DFT results

Crystal; Space group; Case; Functional; Remark; Result; expt.
MnCoAl2; P4/mmm; -; PBEsol; -; volume 12 Å^3/atom; -
AlCu; R-3m; (10-11) surface, 4.8 Å film; PBE; -; "avg. NN distance rNN 2.467 Å; height difference between the highest and lowest nuclei in the film 3.465 Å; minimum interatomic distance 2.462 Å"; -
ScZnAlO4; R3m, no. 160; Hg substitutional on Al, 1-in-4 replacement; PBEsol; -; ΔE_sub 8.6 eV; -
MgCd4Se5; Cm; -; LDA; -; harmonic average of the effective mass of holes over crystal directions 0.208 mₑ; -
Sn3Si2Ge5; R3m, no. 160; -; PBE; doubtful: it includes the strain energy of another functional's geometry; enthalpy of formation 0.1 eV/atom; -
Ga5AsSb4; Imm2; (100) surface, 8.7 Å film; PBE; -; ionization energy 4.6 eV; -
bcc elemental iron; -; -; PBE; -; net spin moment 2.1 Bohr magnetons per atom; saturation moment per atom 2.2 μB (bcc)
MgZnCl4; C2/m, no. 12; In substitutional on Mg, +1.6% biaxial strain in the (100) plane ({0001} of the parent hexagonal lattice), 1 in 6 substituted; MACE-MPA-0+D3(BJ) (machine-learned potential); -; ΔE_sub 2.9 eV; -
(111)-oriented red copper oxide surface; Pn-3m, no. 224; film 7.3 angstroms in thickness; PBE+U; doubtful: it includes the strain energy of another functional's geometry; E_surf 0.7 J/m2; -
MoAlGe; P3212, no. 153; -; LDA; -; density of states within about 0.4 eV of the Fermi energy 0.482 states/eV per atom; -
Mo4SSe4Te3; P3m1, no. 156; -; rev-vdW-DF2; -; "unit-cell edge length a 3.370 Å; c 26.57 Å"; -
ScCd3; P63/mmc, no. 194; neutral missing Cd atom, calculated in a cell of 24 atoms; r2SCAN; -; "average outward displacement of the defect's nearest neighbors -0.038 Å; greatest distance moved by any host atom 0.070 Å"; -